Simulation summary

[SevenNet-0 (machine-learned potential)] NaGaO2 (sodium gallium oxide) [R-3m, no. 166]: volume = 12.7 Å^3/atom; vs observed: NaGaO2 (Pna21): volume = 13.12 Å³/atom (diffraction)